At the PET-OMat-S (machine-learned potential) level, monoclinic NbWTe4 (Cm) (remark: doubtful: it includes the strain energy of another functional's geometry) shows an E_f of -0.3 eV atom⁻¹.

According to DFT-PBEsol, L12 YPd3 has an E_f of -0.9 eV atom⁻¹. As measured, it has a formation enthalpy of -316 kJ/mol (give or take 0.067, by direct synthesis calorimetry).

At the DFT-r2SCAN level, tetragonal CaFePN (P4/nmm) shows an E_f of -1.0 eV atom⁻¹.

According to SevenNet-0 (machine-learned potential), monoclinic Co4P4Te3Se (Pc) has an E_f of -0.4 eV atom⁻¹.

According to MACE-MPA-0 (machine-learned potential), orthorhombic MgNiSi (Pnma) has an E_f of -0.4 eV atom⁻¹.

At the PBEsol+D3(BJ) level, tetragonal RbCaF3 (rubidium calcium trifluoride) (P4/mbm) (remark: doubtful: it includes the strain energy of another functional's geometry) shows an E_f of -3.5 eV atom⁻¹.

According to r2SCAN+SOC, CsNa2TaS4 (I-42m) (remark: doubtful: it includes the strain energy of another functional's geometry) has an E_f of -1.4 eV atom⁻¹.

According to r2SCAN+D3(BJ), Ba2BiSb3O8 (Cm) has an E_f of -2.0 eV atom⁻¹.

According to DFT (LDA), monoclinic Sc2Cu4Ni2Ge (C2/m) (remark: doubtful: it includes the strain energy of another functional's geometry) has an E_f of -0.3 eV atom⁻¹.

According to DFT-PBEsol, tetragonal LaZnSi (I41md) has an E_f of -0.7 eV atom⁻¹.

At the r2SCAN+D3(BJ)-ATM level, a freestanding sheet of monoclinic ordered SnS1.6Se0.4 (C2/m) (1-layer slab) shows an E_f of -0.5 eV atom⁻¹.

At the DFT-r2SCAN level, Sn2PbTeO4Br2 (Amm2) shows an E_f of -1.2 eV atom⁻¹.